Calculated properties

SCAN gives Pb2ZrTiO6 (P4/mmm) (remark: doubtful: it includes the strain energy of another functional's geometry) a formation energy of -2.6 eV/atom.

PBE gives HfMoN2 (hafnium molybdenum nitride) (P-6m2, hexagonal) (remark: doubtful) a mean Fermi velocity of 2.719 10⁵ m/s.

PBEsol predicts that a nanosheet of ZrSn2SSe5 (on the lattice of TiSn2SSe5) (remark: doubtful) has an ionization potential of 5.7 eV.

PBEsol gives CoPt2NiSi2 (cobalt platinum nickel silicide) (R3m, rhombohedral) a volume of 14 Å³/atom.

SCAN gives Li2MnCoP2 (P-4m2) a density of states within about 0.2 eV of the Fermi level of 0.490 states/eV per atom.

PBE gives SiO2 (I4/mmm, tetragonal) (+0.5% biaxial strain in the (001) plane) an energy relative to the unstrained cell of 0.406 meV/atom and a mean in-plane stress, positive in tension of 0.825 GPa.

PBEsol predicts that Ta2W3N5 (Cm) (+3% biaxial strain in the (010) plane) has a volume of 11 Å³/atom.

PBE gives NaYbSe2 (sodium ytterbium selenide) (R-3m, rhombohedral) (remark: without LO-TO splitting) a highest zone-center phonon of 182 cm-1. In the lab, it shows a highest zone-centre phonon of 172.8 cm⁻¹ (single crystal, 3.3 K, Raman).

SevenNet-l3i5 (machine-learned potential) gives InScZnO4 (indium scandium zinc oxide) (R3m, rhombohedral) (+2% uniaxial strain along [11-20], other dimensions held) an energy relative to the unstrained cell of 3.536 meV/atom and a uniaxial stress, positive in tension of 4.253 GPa.

PBE gives Mn3Fe9Co4 intermetallic (Pmmm, orthorhombic) a density of states within about 0.4 eV of the Fermi level of 0.979 states/eV per atom, a spin polarisation near the Fermi level of 15.11 % and a largest spin moment on one atom of 2.444 μB.

r²SCAN gives ZrO2 (Pca21) (+1% biaxial strain in the (001) plane) (remark: doubtful) an electron effective mass of 2.14 m_e.

PBE+D4 gives a nanosheet of InGaSSe an electron affinity of 4.3 eV.

PBE gives Li2ScBiS4 (lithium scandium bismuth sulfide) (C2/m, monoclinic) a hole mass (harmonic mean over directions) of 0.711 m_e.

PBEsol predicts that Pd4S5F3 (Imm2, orthorhombic) (at 9 GPa) has a density of states within about 0.4 eV of the Fermi level of 0.601 states/eV per atom.

PBEsol gives AgCu2Sn intermetallic (Pmm2, orthorhombic) (-2.25% uniaxial strain along [001]) a volume of 15 Å³/atom.

PBEsol gives Co6ZrSiGe5 (P-6m2, hexagonal) a lattice constant a of 4.979 Å, a lattice constant c of 7.657 Å, a density of 8.445 g/cm³, a mean distance to the nearest neighbour of 2.405 Å, a shortest distance from Zr to its first shell of neighbours of 2.613 Å and a longest distance from Zr to its first shell of neighbours of 3.155 Å.

PBEsol gives GeSSe (Cc, monoclinic) (-3% uniaxial strain along [001]) a volume of 25 Å³/atom.

r²SCAN predicts that TiTaNbC3 (titanium tantalum niobium carbide) (P3m1, trigonal) has a density of states within about 0.2 eV of the Fermi level of 0.313 states/eV per atom.

PBEsol gives double perovskite Cs2AgInF6 (Fm-3m, cubic) (-1.5% uniaxial strain along [001]) (remark: doubtful) a hole mass (harmonic mean over directions) of 1.820 m_e.

PBEsol predicts that TaSbSe5 (I4mm, tetragonal) has a density of states within about 0.2 eV of the Fermi level of 0.458 states/eV per atom.

PET-OMat-S (machine-learned potential) gives NbPt3Se8 (niobium platinum selenide) (P2/m, monoclinic) (remark: doubtful: it includes the strain energy of another functional's geometry) a formation energy of -0.4 eV/atom.

SevenNet-0 (machine-learned potential) gives SbNbO4 (Cmmm) a volume of 14 Å³/atom. Measurements on SbNbO4 (Pna21) find a volume of 13.47 Å³/atom (diffraction).

PBEsol predicts that LaFeGa2O6 (lanthanum iron gallium oxide) (I-42m, tetragonal) has a hole mass (harmonic mean over directions) of 0.992 m_e and a largest spin moment on one atom of 3.898 μB.

PW91 gives HfWC2 (hafnium tungsten carbide) (R-3m, rhombohedral) a volume of 11 Å³/atom.

HSE06 gives La3CeO4 (lanthanum cerium oxide) (Amm2, orthorhombic) (at 15 GPa) a magnetic moment of 0.6 μB/atom.

PBEsol predicts that Bi (C2/m, monoclinic) has a lattice constant a of 6.935 Å, a lattice constant b of 6.056 Å, a lattice constant c of 3.342 Å, a density of 10.74 g/cm³, a mean distance to the nearest neighbour of 3.178 Å and a β of the conventional cell of 113.0 °. When Bi (R-3m) is measured, the density is 9.78 g/cm³.

LDA predicts that cubic perovskite CsNbO3 has a calculated smallest direct gap of 1.296 eV.

rev-vdW-DF2 predicts that α-MnS (+1.2% biaxial strain in the (001) plane) (remark: not the ground state) has a magnetic moment of 2.2 μB/atom.

PBE gives LiVBr4 (lithium vanadium bromide) (I41md, tetragonal) a calculated band gap of 0.0 eV.

r²SCAN gives Cu12AlZnBi2 (P-6m2) (-2.4% uniaxial strain along [11-20]) a density of states within about 0.4 eV of the Fermi level of 0.300 states/eV per atom.

PBEsol predicts that TiWO5 (titanium tungsten oxide) (Pm, monoclinic) (-3.6% uniaxial strain along [001], other dimensions held) has a calculated band gap of 1.2 eV.

HSE06@PBE predicts that AuAsF4 (Cmmm, orthorhombic) has a calculated band gap of 1.8 eV.